DFT results

Crystal  Symmetry  Case  Method  Remark  Result  measured
monoclinic BiGaS3  P2_1/m, #11  -  DFT-PBEsol  -  formation energy -0.50 eV per atom  -
tetragonal TiSi5N8  I-4, #82  -  GFN1-xTB (tight binding)  -  shear modulus (Hill average) 80.74 GPa; Young's modulus (Hill average) 213.5 GPa; elastic constant C11 275.6 GPa; elastic constant C12 167.6 GPa; elastic constant C13 159.7 GPa  -
tetragonal CrAu4  I4/m, #87  -  DFT-PBE  -  density of states within about 0.2 eV of the Fermi level 0.492 states/eV per atom; spin polarisation near the Fermi level 27.00 %; largest spin moment on one atom 3.548 μB; Drude plasma energy (mean over directions) 5.585 eV; Drude plasma energy (in the basal plane) 5.639 eV; Drude plasma energy (along c) 5.475 eV  ordered moment 3.2 μB (Au4X structure, for Cr, literature magnetic measurement)
monoclinic CuSbBr4  P2/m, #10  -  DFT (LDA)  -  theoretical band gap 0.74 eV  -
orthorhombic CsAuSe  Cmcm, #63  -  DFT-PBEsol  -  hole mass (harmonic mean over directions) 0.751 m_e  -
W4Ti  I4/m  -  DFT-PBE  -  resistivity times mean free path, ρλ (along c) 7.795 10⁻¹⁶ Ω m²  -
hexagonal HfMo2N3  P-6m2, #187  +3% biaxial strain in the (10-10) plane  PET-OMat-S (machine-learned potential)  -  energy relative to the unstrained cell 35.98 meV/atom; mean in-plane stress, positive in tension 17.65 GPa  -
tetragonal Fe2Pt3Pd3  P4mm, #99  -  MACE-MPA-0 (machine-learned potential)  -  elastic constant C44 116.1 GPa; Poisson's ratio (Hill average) 0.310; longitudinal speed of sound in a polycrystal 4.796 km/s; transverse speed of sound in a polycrystal 2.514 km/s; elastic Debye temperature 340.2 K  -
Mg2GeSnN4  Pc  -1% biaxial strain in the (001) plane  DFT-PBE  -  longest distance from N to its first shell of neighbours 2.159 Å; strain normal to the (001) plane 0.742 %  -
Pb2SSe  C2/m  -  DFT (LDA)  -  energy relative to the C2/m order -2.125 meV/atom  -
rhombohedral Pb4Sn3S5Se2  R3m, #160  -2% biaxial strain in the (0001) plane  DFT-PBE  -  energy relative to the unstrained cell 5.452 meV/atom; mean in-plane stress, positive in tension -1.616 GPa  -
La2ScAlO6  R-3  on the lattice of La2LuAlO6  DFT (LDA)  -  static dielectric constant 39.9  -
tetragonal ordered Zn0.5Cd0.5Te  P-4m2, #115  -  DFT-PBE  doubtful  mean electronic relative permittivity 9.613; long-wavelength refractive index (mean over directions) 3.100  -
trigonal Hg6SeS2Te3  P31m, #157  on the lattice of Cd6SeS2Te3  DFT-PBEsol  -  theoretical band gap 0.00 eV  -
rhombohedral ordered InP0.2As0.8  R3m, #160  -  PBE+D4  -  bulk modulus 56 GPa  -
monoclinic AgPdNi2Si4  Pm, #6  -  DFT (r2SCAN)  doubtful: it includes the strain energy of another functional's geometry  formation energy -0.15 eV per atom  -
rhombohedral Ga7P6As  R3m, #160  +6.75% shear strain between [0001] and [1-100]  DFT-PBE  -  mean distance to the nearest neighbour 2.374 Å; shortest distance from P to its first shell of neighbours 2.371 Å; longest distance from P to its first shell of neighbours 2.406 Å  -
NbSn3S8  -  nanosheet  DFT-PBE  -  work function 5.86 eV  -
monoclinic ZrPt2NiGe4  Pm, #6  +1% uniaxial strain along [010]  DFT (r2SCAN)  -  density of states within about 0.2 eV of the Fermi level 0.463 states/eV per atom  -
Ga4N3As  P3m1  -  PET-OMat-S (machine-learned potential)  -  volume 14.2 Å³ per atom  -
orthorhombic PtCo3Si4  Amm2, #38  +1.5% biaxial strain in the (010) plane  DFT (r2SCAN)  -  magnetic moment 0.24 μB per atom  -
TaNb3C4  P3m1  on the lattice of TaNb3N4  DFT-PBE  -  mean distance to the nearest neighbour 2.053 Å; mean distance from the C site to its 4 nearest neighbours 2.064 Å  -
EuSrO2  P2/m  +3.6% uniaxial strain along [001], other dimensions held  HSEsol  -  magnetic moment 1.75 μB per atom  -
monoclinic ZrSi5N8  Pm, #6  -1.6% biaxial strain in the (100) plane  CHGNet 0.3.0 (machine-learned potential)  -  energy relative to the unstrained cell 3.945 meV/atom; mean in-plane stress, positive in tension -3.326 GPa  -